DFT results

formula & space group & theory & result & lab value \\
\hline
YMgCu$_2$ & Amm2 & r2SCAN & interband part of Im ε(ω) at a photon energy of 0.5 eV 75; interband part of Im ε(ω) at a photon energy of 0.75 eV 44; interband part of Im ε(ω) at a photon energy of 1 eV 29; interband part of Im ε(ω) at a photon energy of 1.25 eV 28; interband part of Im ε(ω) at a photon energy of 1.5 eV 27; interband part of Im ε(ω) at a photon energy of 2 eV 12 & - \\
NiPdIn$_4$ & I4/mcm & r2SCAN & Ni 3d contribution to N(E$_F$) in states per eV per Ni atom 0.53; Pd 4d contribution to N(E$_F$) in states per eV per Pd atom 0.23; In 5s contribution to N(E$_F$) in states per eV per In atom 0.10; In 5p contribution to N(E$_F$) in states per eV per In atom 0.32 & - \\
C$_{14}$H$_{13}$ClN$_2$PdS & P$\bar{1}$ & r2SCAN+rVV10 & Pd–Cl nearest-neighbor distance 2.32 Å & - \\
CaZrPt$_2$Ga$_2$ & P$\bar{3}$m1 & r2SCAN & λ$_{dip}$ (reflectance) 580 nm; dip reflectivity R$_{dip}$ 39 % & - \\
TlNpNbO$_6$ & P$\bar{3}$1c & r2SCAN & magnetic moment at the Np site 1.02 μB; magnetic moment at the O site -0.04 μB & - \\
BaSrPuN3 & C2/c & r2SCAN & electron effective mass 2.80 m0 & - \\
Ba$_5$Pd$_2$Sn & I4/mcm & r2SCAN & mean atomic volume 37.9 Å³ per atom & - \\
MnIrO$_4$ & P2$_1$/c & HSE06 & largest unsigned sphere-projected magnetic moment among manganese sites 2.63 μB; largest unsigned sphere-projected magnetic moment among iridium sites 0.41 μB & - \\
C$_7$H$_{12}$O$_6$ & P2$_1$ & r2SCAN+rVV10 & electron effective mass 5.10 m0 & - \\
Hf$_2$TiAu & P4/mmm & r2SCAN & ε′(633 nm) -11; imaginary part of the relative permittivity at 633 nm 31 & - \\
CuSbAs2 & I-42d & r2SCAN+rVV10 & incompressibility 70 GPa & - \\
Sc$_5$Sn$_3$ & P6$_3$/mcm & r2SCAN & interband part of Im ε(ω) at a photon energy of 0.5 eV 27; interband part of Im ε(ω) at a photon energy of 0.75 eV 21; interband part of Im ε(ω) at a photon energy of 1 eV 20; interband part of Im ε(ω) at a photon energy of 1.25 eV 22; interband part of Im ε(ω) at a photon energy of 1.5 eV 28; interband part of Im ε(ω) at a photon energy of 2 eV 20 & - \\
Ca13Mg2 & P-1 & r2SCAN & Ca 3d contribution to N(E$_F$) in states per eV per Ca atom 0.88 & - \\
TiCoPt$_6$ & P4/mmm & r2SCAN & abs. cross section per particle volume (small sphere in water, 400–700 nm) 7.7 μm²/μm³; abs. cross section per particle volume (small sphere in water, 700–1350 nm) 2.7 μm²/μm³ & - \\
Ni$_2$PtGa & P4/mmm & r2SCAN & unscreened intraband plasma energy 4.09 eV; smallest eigenvalue of the unscreened plasma frequency tensor 3.62 eV; energy of the lowest plasmon mode 17.43 eV; −ε$_1$/ε$_2$ at 633 nm 0.32; α$_s$ (opaque sample) 35 %; luminous transmittance of a 10 nm thick film 17 % & - \\
monoclinic UBi$_{2}$Rb$_{3}$Se$_{6}$ & C2/m & r2SCAN+rVV10 & energy above the ground-state hull 9 meV atom⁻¹; atomisation energy per atom 3.64 eV/atom; density ρ 6.01 g/cm3; formation energy with SOC -1.098 eV/atom & - \\
La$_2$Zn$_6$Ge$_3$ & P$\bar{6}$2m & r2SCAN & mean atomic volume 19.2 Å³ per atom & volume 19.41 Å³/atom (diffraction) \\
Li$_2$GeAs$_2$ & P2$_1$/c & r2SCAN & splitting of the top two valence bands 0.00 eV & - \\
Ba$_6$Au$_3$Ge & P2$_1$/m & r2SCAN & Ba–Au nearest-neighbor distance 3.25 Å; Ba–Ge nearest-neighbor distance 3.40 Å & - \\
MgMnSc$_4$S$_8$ & R3m & r2SCAN & C11 121 GPa; C12 61.0 GPa; C13 51.3 GPa; C33 113 GPa; C44 19.7 GPa; C14 8.6 GPa & - \\
Sc$_6$Ru$_5$Sb & Immm & r2SCAN & n(Sc 3d) per atom summed over filled states 1.8; normalized first moment of the occupied Sc 3d projected density of states about E$_F$ -2.09 eV; n(Ru 4d) per atom summed over filled states 7.5; normalized first moment of the occupied Ru 4d projected density of states about E$_F$ -1.96 eV; n(Sb 5s) per atom summed over filled states 1.5; normalized first moment of the occupied Sb 5s projected density of states about E$_F$ -10.60 eV & - \\
Sc2Mn2GeSiC & Cm & r2SCAN & electric field gradient V$_{zz}$ at C -2.21 ×10²¹ V/m²; electric field gradient asymmetry η at the carbon nucleus 0.15 & - \\
V$_6$PdSi & Pm$\bar{3}$ & r2SCAN & L* value 85; CIE 1976 a* coordinate 2; CIELAB b* 5; chroma C* 5 & - \\
Hf$_7$Co$_3$ & P6$_3$mc & r2SCAN & avg. Bader vol. (Hf) 17.5 Å3; avg. Bader vol. (Co) 20.9 Å3 & - \\